DFT-PBEsol gives ordered Sn$_{0.5}$Ge$_{1.5}$SiN$_4$ (Pm) (under uniaxial strain of -0.8% in the [010] direction) a length of lattice vector a of 7.983 Å, a lattice constant b of 3.048 Å, a lattice constant c of 8.083 Å, a theoretical density of 4.891 g/cm³, a ⟨d$_{NN}$⟩ of 1.797 Å and a distance from nitrogen to the closest atom in its first coordination shell of 1.705 Å. DFT-PBEsol predicts that La$_2$BiSb$_3$ (Aem2) (biaxially strained by -2% in the (001) plane) has a length of lattice vector a of 17.62 Å, a lattice constant b of 6.255 Å, a lattice constant c of 6.336 Å, a theoretical density of 8.106 g/cm³, a ⟨d$_{NN}$⟩ of 3.092 Å and a distance from lanthanum to the closest atom in its first coordination shell of 3.207 Å. DFT-PBE predicts that pyrargyrite (silver orthothioantimonite) (R3c) (at 0.5 GPa) has a length of lattice vector a of 10.89 Å, a lattice constant c of 9.505 Å, a theoretical density of 5.529 g/cm³, a ⟨d$_{NN}$⟩ of 2.444 Å, a distance from sulfur to the closest atom in its first coordination shell of 2.434 Å and a longest center-to-vertex distance in the S coordination polyhedron of 2.501 Å. When Ag3SbS3 (pyrargyrite, R3c) at ambient pressure is measured, a = 11.047, c = 8.719 Å and the density is 5.85 g/cm³ (pure mineral). DFT-PBEsol predicts that Ta$_2$IrCo$_5$ (Amm2) has a length of lattice vector a of 4.164 Å, a lattice constant b of 5.220 Å, a lattice constant c of 8.949 Å, a theoretical density of 14.49 g/cm³, a ⟨d$_{NN}$⟩ of 2.486 Å and a distance from tantalum to the closest atom in its first coordination shell of 2.517 Å. DFT-PBE predicts that FePd$_2$Pt (Fmmm) (spin-unpolarized) has a length of lattice vector a of 5.482 Å, a lattice constant b of 7.476 Å, a lattice constant c of 11.07 Å, a theoretical density of 13.58 g/cm³ and a ⟨d$_{NN}$⟩ of 2.655 Å. DFT-PBEsol predicts that InBNP (P3m1) (biaxially strained by -1.6% in the (0001) plane) has a length of lattice vector a of 3.286 Å, a lattice constant c of 5.705 Å, a theoretical density of 5.310 g/cm³, a ⟨d$_{NN}$⟩ of 1.804 Å, a distance from boron to the closest atom in its first coordination shell of 1.532 Å and a longest center-to-vertex distance in the B coordination polyhedron of 1.532 Å. DFT-PBEsol predicts that CsGeClI$_2$ (P4/mmm) has a length of lattice vector a of 5.920 Å, a lattice constant c of 5.176 Å, a theoretical density of 4.529 g/cm³ and a ⟨d$_{NN}$⟩ of 3.006 Å. DFT-PBEsol predicts that InYbAl$_2$O$_6$ (P$\bar{3}$m1) (at 10 GPa) has a length of lattice vector a of 3.260 Å, a lattice constant c of 11.49 Å, a theoretical density of 6.876 g/cm³, a ⟨d$_{NN}$⟩ of 1.900 Å and a mean distance between the indium site and the 6 closest atoms of 2.154 Å. DFT-PBE gives Sr$_2$RuNbO$_6$ (I4/m) (biaxially strained by -1.5% in the (001) plane) a length of lattice vector a of 5.560 Å, a lattice constant c of 8.138 Å, a theoretical density of 6.140 g/cm³, a ⟨d$_{NN}$⟩ of 2.116 Å, a distance from niobium to the closest atom in its first coordination shell of 1.973 Å and a longest center-to-vertex distance in the Nb coordination polyhedron of 2.014 Å. DFT-PBEsol predicts that TiRuNi$_2$Si$_8$ (Cmmm) (at 16 GPa) has a length of lattice vector a of 6.744 Å, a lattice constant b of 12.81 Å, a lattice constant c of 3.591 Å, a theoretical density of 5.258 g/cm³, a ⟨d$_{NN}$⟩ of 2.299 Å and a distance from titanium to the closest atom in its first coordination shell of 2.481 Å. DFT-PBEsol gives dicobalt silicide (P6$_3$/mmc) (at 8 GPa) a length of lattice vector a of 3.813 Å, a lattice constant c of 4.771 Å, a theoretical density of 8.069 g/cm³, a ⟨d$_{NN}$⟩ of 2.263 Å, a distance from cobalt to the closest atom in its first coordination shell of 2.201 Å and a longest center-to-vertex distance in the Co coordination polyhedron of 2.504 Å. In experiments on Co2Si (Pnma) at ambient pressure, the density is 7.28 g/cm³ (273 K). DFT-r2SCAN gives ilmenite-type magnesium metasilicate (biaxially strained by +1.5% in the (0001) plane) a length of lattice vector a of 4.801 Å, a lattice constant c of 13.45 Å, a theoretical density of 3.725 g/cm³, a ⟨d$_{NN}$⟩ of 1.826 Å, a distance from magnesium to the closest atom in its first coordination shell of 2.009 Å and a longest center-to-vertex distance in the Mg coordination polyhedron of 2.178 Å. In the lab, unstrained MgSiO3 (akimotoite, R-3) shows a = 4.744, c = 13.566 Å (298 K). In the lab, unstrained MgSiO3 (ilmenite, R-3) shows a density of 3.81 g/cm³ (from X-ray cell). rev-vdW-DF2 predicts that ScGe$_2$SbTe$_5$ (P3m1) (biaxially strained by +1% in the (0001) plane) has a length of lattice vector a of 4.257 Å, a lattice constant c of 16.91 Å, a theoretical density of 5.942 g/cm³, a ⟨d$_{NN}$⟩ of 2.940 Å, a distance from antimony to the closest atom in its first coordination shell of 2.982 Å and a longest center-to-vertex distance in the Sb coordination polyhedron of 3.274 Å. DFT-PBE predicts that ordered In$_{0.75}$Ga$_{0.25}$As$_{0.5}$Sb$_{0.5}$ (P$\bar{4}$m2) (biaxially strained by +1.5% in the (001) plane) has a length of lattice vector a of 4.531 Å, a lattice constant c of 12.41 Å, a theoretical density of 5.264 g/cm³, a ⟨d$_{NN}$⟩ of 2.714 Å, a distance from arsenic to the closest atom in its first coordination shell of 2.711 Å and a longest center-to-vertex distance in the As coordination polyhedron of 2.713 Å. rev-vdW-DF2 gives ordered Sn$_{0.25}$Ge$_{0.75}$S$_{0.5}$Se$_{0.5}$ (Pm) (under uniaxial strain of +1.2% in the [010] direction) a length of lattice vector a of 4.293 Å, a lattice constant b of 3.919 Å, a lattice constant c of 11.04 Å, a theoretical density of 4.994 g/cm³, a ⟨d$_{NN}$⟩ of 2.513 Å and a distance from germanium to the closest atom in its first coordination shell of 2.405 Å. DFT-PBEsol predicts that ordered InP$_{0.125}$As$_{0.875}$ (I$\bar{4}$2m) (at 2 GPa) has a length of lattice vector a of 6.003 Å, a lattice constant c of 23.97 Å, a theoretical density of 5.667 g/cm³, a ⟨d$_{NN}$⟩ of 2.584 Å, a distance from phosphorus to the closest atom in its first coordination shell of 2.538 Å and a longest center-to-vertex distance in the P coordination polyhedron of 2.538 Å. DFT-PBE predicts that scandium orthoniobate (Cmmm) (under uniaxial strain of +3% in the [010] direction) has a length of lattice vector a of 6.708 Å, a lattice constant b of 7.127 Å, a lattice constant c of 3.112 Å, a theoretical density of 4.506 g/cm³, a ⟨d$_{NN}$⟩ of 2.012 Å and a distance from oxygen to the closest atom in its first coordination shell of 1.975 Å. DFT-PBE gives Ge3Si7 (Cm) a length of lattice vector a of 13.03 Å, a lattice constant b of 3.929 Å, a lattice constant c of 9.623 Å, a theoretical density of 3.212 g/cm³, a ⟨d$_{NN}$⟩ of 2.387 Å and a conventional-cell β of 119.5 degrees. PBE+D3(BJ) predicts that SbI3Cl8 (P-1) (+1% uniaxial strain along [100]) has a length of lattice vector a of 7.178 Å, a lattice constant b of 7.109 Å, a lattice constant c of 7.692 Å, a theoretical density of 3.385 g/cm³, a ⟨d$_{NN}$⟩ of 2.448 Å and a distance from iodine to the closest atom in its first coordination shell of 2.386 Å. Experimentally, SbI3Cl8 (P-1) has a = 7.09 Å (single crystal, single-crystal X-ray diffraction, on the paper's own axes). DFT-PBE gives PbZnS2 (I4/mcm) a length of lattice vector a of 7.243 Å, a lattice constant c of 6.555 Å, a theoretical density of 6.504 g/cm³ and a ⟨d$_{NN}$⟩ of 2.589 Å. DFT-PBE gives InGaAlP$_3$ (P3m1) (biaxially strained by -2% in the (0001) plane) a length of lattice vector a of 3.918 Å, a lattice constant c of 9.936 Å, a theoretical density of 3.827 g/cm³, a ⟨d$_{NN}$⟩ of 2.400 Å, a distance from aluminum to the closest atom in its first coordination shell of 2.364 Å and a longest center-to-vertex distance in the Al coordination polyhedron of 2.391 Å. DFT-PBEsol predicts that Ta$_3$CN$_2$ (Amm2) (under uniaxial strain of +2.4% in the [100] direction) has a length of lattice vector a of 2.982 Å, a lattice constant b of 9.115 Å, a lattice constant c of 5.143 Å, a theoretical density of 13.85 g/cm³, a ⟨d$_{NN}$⟩ of 2.089 Å and a distance from tantalum to the closest atom in its first coordination shell of 2.032 Å. DFT-PBEsol predicts that Pb$_3$CdSeTe$_3$ (Pmmm) (under uniaxial strain of -2.4% in the [010] direction) has a length of lattice vector a of 4.422 Å, a lattice constant b of 6.154 Å, a theoretical density of 8.293 g/cm³, a ⟨d$_{NN}$⟩ of 3.042 Å, a distance from lead to the closest atom in its first coordination shell of 3.048 Å and a longest center-to-vertex distance in the Pb coordination polyhedron of 3.229 Å. DFT-PBEsol predicts that L10 CoNi (P4/mmm) (at 15 GPa) has a length of lattice vector a of 2.381 Å, a lattice constant c of 3.466 Å, a theoretical density of 9.943 g/cm³, a ⟨d$_{NN}$⟩ of 2.381 Å, a distance from nickel to the closest atom in its first coordination shell of 2.381 Å and a longest center-to-vertex distance in the Ni coordination polyhedron of 2.416 Å.